Au₂Nb₃ (space group I4/mmm), biaxially strained by -1.2% in the (001) plane by HSE06 (remark: without LO-TO splitting) -> maximum zone-center phonon frequency (no LO-TO splitting) 257 cm-1
Lu2YAlO6 (space group R-3) by PET-MAD-S 1.6+D3(BJ) (machine-learned potential) -> G_Hill 75.24 GPa, Young's modulus (Voigt–Reuss–Hill average) 192.5 GPa, stiffness matrix element C11 333.0 GPa, stiffness matrix element C12 125.6 GPa, stiffness matrix element C13 55.09 GPa, stiffness matrix element C33 219.6 GPa
Ca₂SrSSe₂ (space group Immm), biaxially strained by -3.6% in the (001) plane by GW (G0W0 from r²SCAN) -> calculated Eg^dir 4.052 eV
PtIr (space group Pm3̄m) by MACE-MPA-0 (machine-learned potential) (remark: without LO-TO splitting) -> maximum zone-center phonon frequency (no LO-TO splitting) 140 cm-1
Al₂In₂NP₃ (space group Amm2), biaxially strained by -4.5% in the (001) plane by PBEsol -> strain energy Es 29.02 meV/atom, mean in-plane normal stress in the tension-positive convention -5.245 GPa
ordered GaP₀.₂₅As₀.₇₅ (space group I4̄2m) by PBEsol -> formation energy from the elements -0.3 eV/atom
BiNaS₂ (space group R3̄m), in the NaDyS₂ lattice by HSE06 -> calculated bandgap 2.2 eV; vs lab value: BiNaS2 (alloy, Fm-3m): band gap = 1.4 eV (nanostructure, optical absorption)
LuAl₂LaO₆ (space group P3m1) by r²SCAN -> εs 14
Co₂YGeAs (space group Fmm2) by r²SCAN -> volume 16 Å³ per atom
AgAlSeS (space group Cc) by PBEsol -> calculated bandgap 1.4 eV
Cd₂Ge₂PSbAs₂ (space group C2) by SevenNet-l3i5 (machine-learned potential) -> θD from elastic constants 197.0 K
Mg₂GeSe₄ (space group Fd3̄m), pressure: 1.5 GPa by r²SCAN (remark: without LO-TO splitting) -> maximum zone-center phonon frequency (no LO-TO splitting) 329 cm-1
SnCuBa (space group P6₃/mmc) by r²SCAN -> lowest zone-centre optic mode frequency (negative when imaginary) 52.93 cm-1
NbScSr₂O₆ (space group Fm3̄m) by vdW-DF2 -> lowest zone-centre optic mode frequency (negative when imaginary) -148.6 cm-1
Zn₂Cd₃Se₂Te₃ (space group Imm2) by LDA -> formation energy from the elements -0.4 eV/atom
Y3LuB4 (space group Cm), +0.8% biaxial strain in the (001) plane by PBEsol -> volume 18 Å³ per atom
In₃Ru (space group P4₂/mnm), biaxially strained by -1.2% in the (110) plane by PBEsol -> strain energy Es 3.641 meV/atom, mean in-plane normal stress in the tension-positive convention -2.241 GPa
BiLa₃Sc₄O₁₂ (space group P1) by PBEsol -> volume 13 Å³ per atom
Mg₃HgS₂Te₂ (space group P3m1) by LDA -> hole effective mass (harmonic mean over directions) 0.220 m0
In6P3AsSb2 (space group P3m1), -1.5% uniaxial strain along [1-100] by r²SCAN -> strain energy Es 1.307 meV/atom, tension-positive uniaxial stress -1.039 GPa
ZrSiO₄ (space group Pnc2), in the TiSiO₄ lattice by r²SCAN -> average nearest-neighbor distance 1.717 angstrom, ⟨d⟩ from the Zr site to its 6 NNs 2.039 angstrom
Ac₂O₃ (space group P3̄m1), pressure: 4 GPa by HSE06 -> cell parameter a 4.051 angstrom, lattice parameter c 6.171 angstrom, theoretical density 9.506 g/cm3, average nearest-neighbor distance 2.505 angstrom, shortest bond length from O to its first coordination sphere 2.437 angstrom, maximum distance from O to its first-shell neighbors 2.779 angstrom; vs lab value: Ac2O3 (hexagonal, P-3m1) at ambient pressure: a = 4.078 Å, density = 9.19 g/cm³ (293 K)
Ni₆CuNb (space group Cmmm), biaxially strained by -2% in the (001) plane by PBEsol -> DOS within ~0.2 eV of EF 0.999 states/eV per atom, strain energy Es 10.41 meV/atom, mean in-plane normal stress in the tension-positive convention -7.599 GPa
AlAgSr₂ (space group P4/mmm) by HSE06 -> ⟨vF⟩ 4.510 10⁵ m/s